DFT results

orthorhombic Co$_{2}$S (#63), pressure: 4 GPa by rev-vdW-DF2 → near-Fermi-level density of states (DOS, window half-width ≈ 0.2 eV) 1.000 states/eV per atom
monoclinic Ti$_{4}$Mo$_{3}$ (#8), ε$_{biax}$ = +1% in the (010) plane by HSE12 → near-Fermi-level density of states (DOS, window half-width ≈ 0.2 eV) 0.684 states/eV per atom
orthorhombic Ca$_{4}$N$_{2}$Se (#63), pressure: 5 GPa by hybrid DFT (HSE06) → atomic volume 18.6 Å³/atom
monoclinic Y$_{2}$TiMoCSi$_{2}$ (#8) by DFT (PBEsol) → atomic volume 17.4 Å³/atom
tetragonal LaPd$_{2}$Al$_{2}$ (#129), ε$_{biax}$ = +1.5% in the (001) plane by optB88-vdW → atomic volume 20.1 Å³/atom
MgNa2SnS4 (P-42m) by evGW@r2SCAN → calculated minimum direct energy gap 4.264 eV
rhombohedral Sb$_{4}$Te$_{2}$S (#166) by DFT-LDA → bulk modulus K 49 GPa
RuP4 (C2221) by DFT (PBEsol) → static dielectric constant 23.9
tetragonal MnRu$_{4}$Si$_{3}$ (#139) by DFT (PBEsol) → enthalpy of formation -0.58 eV/atom
Zr2Cr2AlC3 (P63/mmc) by DFT (r2SCAN) → near-Fermi-level density of states (DOS, window half-width ≈ 0.4 eV) 0.306 states/eV per atom, spin polarization around the Fermi energy 30.28 %, largest on-site spin moment 2.225 μB
rhombohedral NbB$_{3}$ (#166) by hybrid DFT (HSE06) → calculated band gap E$_{g}$ 0.00 eV
orthorhombic La$_{4}$SbTe$_{3}$ (#65), same cell size and shape as La$_{4}$AsTe$_{3}$ by hybrid DFT (HSE06) → near-Fermi-level density of states (DOS, window half-width ≈ 0.2 eV) 0.431 states/eV per atom
tetragonal Li$_{3}$UO$_{4}$ (#139) by PBEsol0 → net spin moment 0.12 μB per atom
C6H18SSi2 (C2/c), at 8 GPa by r2SCAN+D3(BJ) (remark: doubtful) → directional harmonic mean hole mass ⟨1/m$_{h}$*⟩⁻¹ 2.634 m0
tetragonal Mn$_{3}$Fe$_{3}$Co$_{2}$Pd$_{2}$ (#99) by DFT (PBEsol) → atomic volume 12.1 Å³/atom
LuAg5 (C2/m) by DFT (r2SCAN) → near-Fermi-level density of states (DOS, window half-width ≈ 0.2 eV) 0.377 states/eV per atom, G$_{VRH}$ 27.13 GPa, Young's modulus E in the Hill approximation 74.21 GPa, Poisson's ratio (Voigt–Reuss–Hill average) 0.367, v$_{L}$ (polycrystal) 3.492 km/s, aggregate shear-wave velocity V$_{S}$ 1.599 km/s
monoclinic TaAs$_{2}$ (tantalum diarsenide) (#12), biaxially strained by +2% in the (001) plane, cell otherwise fixed by hybrid DFT (HSE06) → calculated band gap E$_{g}$ 0.00 eV
orthorhombic Ti$_{3}$VO$_{8}$ (#71), same cell size and shape as HfTi$_{3}$O$_{8}$ by DFT (r2SCAN) → largest on-site spin moment 0.900 μB
tetragonal TaRuCo$_{2}$ (#123), uniaxial strain ∥ [100]: +1.2% by DFT (PBEsol) (remark: without LO-TO splitting) → highest optical phonon frequency at Γ 241 1/cm
tetragonal Ba$_{2}$FePbO$_{6}$ (#123) by DFT (r2SCAN) → net spin moment 0.39 μB per atom
monoclinic MnS$_{6}$F$_{2}$ (#12), ferromagnetically ordered by PBEsol+U+SOC → net spin moment 0.56 μB per atom
rhombohedral In$_{6}$GaAs$_{6}$Sb (#160) by PET-OMAD-S (machine-learned potential) → lowest zone-center optical phonon frequency (negative if imaginary) 23.68 1/cm
LaInHgTe3 (Cmcm) by DFT (PBEsol) → enthalpy of formation -0.72 eV/atom
tetragonal Ru$_{2}$Co$_{11}$NiZn$_{2}$ (#139), ε$_{biax}$ = -2% in the (001) plane by PBEsol+DMFT → largest screened d-shell local moment in the paramagnetic phase 0.671 μB, largest instantaneous d-shell moment m$_{inst}$ 1.535 μB, quasiparticle mass enhancement factor m*/m$_{b}$ 1.848
tetragonal Ag$_{2}$InSbSe$_{4}$ (#119), ε$_{biax}$ = +1% in the (001) plane by DFT (r2SCAN) → atomic volume 23.3 Å³/atom
orthorhombic CoC$_{4}$N$_{2}$H$_{4}$Br$_{2}$ (#65) by rVV10 (remark: doubtful: the gap is so narrow that the bands may be inverted) → directional harmonic mean hole mass ⟨1/m$_{h}$*⟩⁻¹ 1.136 m0
cubic MoCr$_{4}$Al (#216), uniaxial strain ∥ [110]: -0.75% by hybrid DFT (HSE06) → atomic volume 12.4 Å³/atom
trigonal BaIrAlO$_{6}$ (#162) by DFT (r2SCAN) → largest on-site spin moment 0.161 μB
orthorhombic RbNaAuBr$_{4}$ (#47) by DFT-LDA → atomic volume 29.5 Å³/atom
TiNiAl6 (C2) by DFT (r2SCAN) → cell length a 8.828 Å, b 11.62 Å, c lattice constant 7.652 Å, mass density 3.777 g cm⁻³, average nearest-neighbor distance 2.677 Å, interaxial angle β in the conventional cell 115.5 degrees
hexagonal NaScS$_{2}$ (#194) by DFT (r2SCAN) → effective mass of electrons 0.72 m0
L12 FePt$_{3}$, pressure: 2.5 GPa by DFT (r2SCAN) (remark: not the ground state) → atomic volume 14.6 Å³/atom; vs lab value: FePt3 (Pm-3m) at ambient pressure: volume = 14.42 Å³/atom (diffraction)